Simulation summary

At the GGA-PBEsol level, rhombohedral Br3 K1 Sn1 in R3c shows a C33 of 20.30 GPa, a C44 of 8.37 GPa, a maximum zone-centre phonon frequency ω_max of the modelled cell of 148.3 cm⁻¹, a νH of 0.379, an aggregate compressional wave velocity VP of 2.636 km s⁻¹ and a speed of sound (shear waves, polycrystal) of 1.165 km s⁻¹.

According to r²SCAN, Ti4GaSn in P-6m2 (-1.5% biaxial strain in the (11-20) plane) (remark: without LO-TO splitting) has a maximum zone-center phonon frequency (no LO-TO splitting) of 328 cm⁻¹.

At the r²SCAN level, tetragonal Ga3 N1 P2 in I-4m2 (ε_[001] = -1%, uniaxial) shows a strain energy of 0.609 meV per atom and a uniaxial stress (tension positive) of -1.122 GPa.

According to r²SCAN, tetragonal Al2 C1 O1 in P-4m2 has a frequency of the lowest Γ-point optical mode (negative values denote imaginary frequencies) of 310.2 cm⁻¹, an average lattice thermal conductivity at 300 K of 52.83 W/(m K), a lattice contribution to the thermal conductivity normal to the c axis at 300 K of 60.05 W/(m K), a phonon thermal conductivity along the c-axis at 300 K of 38.39 W/(m K) and an average lattice thermal conductivity of the isotopically pure crystal at 300 K of 52.95 W/(m K).

At the HSE06 level, BaCaMg in I4mm (+2% biaxial strain in the (110) plane, other dimensions held) shows a frequency of the lowest Γ-point optical mode (negative values denote imaginary frequencies) of 80.13 cm⁻¹.

According to r2SCAN+rVV10, monoclinic Hf1 Pt2 Se5 Te1 in Cm has a calculated band gap of 0.5 eV.

According to PBE0-1/3, HgZnSe2 in Cm (at 4 GPa) has a calculated lowest direct band-gap energy E_dir of 2.211 eV.

According to r2SCAN+rVV10, trigonal As2 Ca1 Cu2 La1 in P-3m1 has a ΔEf of -1.0 eV atom⁻¹.

At the rVV10 level, monoclinic Pt1 S2 Se1 Sn1 in C2/m shows a ΔEf of -0.4 eV atom⁻¹.

According to GGA-PBEsol, trigonal Cd1 Pb1 S3 Sn1 in P3m1 ((0001) in-plane biaxial strain of -1.5%) has a frequency of the lowest Γ-point optical mode (negative values denote imaginary frequencies) of 56.27 cm⁻¹.

According to LDA, cubic F6 Pb1 Ti1 in Fm-3m (using the CaTiF6 cell parameters) (remark: without LO-TO splitting) has a maximum zone-center phonon frequency (no LO-TO splitting) of 758 cm⁻¹.

According to GGA-PBEsol, BaAgI2Br in C2 has a ΔEf of -1.4 eV atom⁻¹.

According to GGA-PBEsol, orthorhombic Ge1 Hf1 Mo1 in Pnma ((010) in-plane biaxial strain of +1%) has a frequency of the lowest Γ-point optical mode (negative values denote imaginary frequencies) of 80.10 cm⁻¹.

According to r2SCAN+D3(BJ), monoclinic F4 O2 Rb2 W1 in C2/m (using the K2WO2F4 cell parameters) (remark: without LO-TO splitting) has a maximum zone-center phonon frequency (no LO-TO splitting) of 893 cm⁻¹.

At the r²SCAN level, HfFeIrAl in F-43m (on the lattice of HfFeIrIn) (remark: doubtful: the run may have ended in a false, metastable or unconverged electronic or spin state) shows a frequency of the lowest Γ-point optical mode (negative values denote imaginary frequencies) of -79.18 cm⁻¹.

According to AM05, tetragonal Cu3 Ge1 Y1 in P4mm has a ΔEf of -0.3 eV atom⁻¹.

At the BLYP level, triclinic Cs1 S3 Si1 in P-1 (remark: doubtful: it includes the strain energy of another functional's geometry) shows a ΔEf of -0.8 eV atom⁻¹.

In the lab, GeS2 (I-42d) shows a volume of 22.88 Å³/atom (diffraction). At the rev-vdW-DF2 level, GeS2 in P21 shows a V/N of 25 Å3/atom.

According to GGA-PBEsol, hexagonal Cu1 Ni2 Ru1 in P-6m2 (ε = -2.25% along [1-100], all other strain components zero) has an electronic DOS in a window of about ±0.2 eV centered on the Fermi energy of 1.063 states/eV per atom, a Fermi velocity averaged over the Fermi surface of 3.213 10⁵ m/s, a polarization-averaged intraband plasma energy of 6.157 eV, a ⟨ρλ⟩ (orientational average) of 6.234 10⁻¹⁶ Ω m², a strain energy of 6.965 meV per atom and a uniaxial stress (tension positive) of -9.040 GPa.

At the MS0 level, orthorhombic Hg1 Pb1 S4 Sn1 Zn1 in Pmm2 (remark: doubtful: it includes the strain energy of another functional's geometry) shows an energy relative to the composition-weighted average of Pb2HgSnS4 and Zn2HgSnS4 in their Pmm2 forms of 30.31 meV per atom.

At the HSE06 level, Ca2CdTeO6 in R3 (remark: doubtful) shows a hole effective mass mh* harmonically averaged over directions of 2.425 m₀.

At the GGA-PBEsol level, tetragonal Ba2 Hf1 Se4 in I4/mmm shows a C13 of 27.44 GPa, a C33 of 102.9 GPa, a C44 of 17.44 GPa, a νH of 0.294, an aggregate compressional wave velocity VP of 3.809 km s⁻¹ and a speed of sound (shear waves, polycrystal) of 2.057 km s⁻¹.

According to rVV10, trigonal Ca1 Cd1 I6 Sr1 in P312 has a ΔEf of -1.7 eV atom⁻¹.

According to r²SCAN, SrGaBS4 in P4/nbm (remark: doubtful) has a hole effective mass mh* harmonically averaged over directions of 0.723 m₀.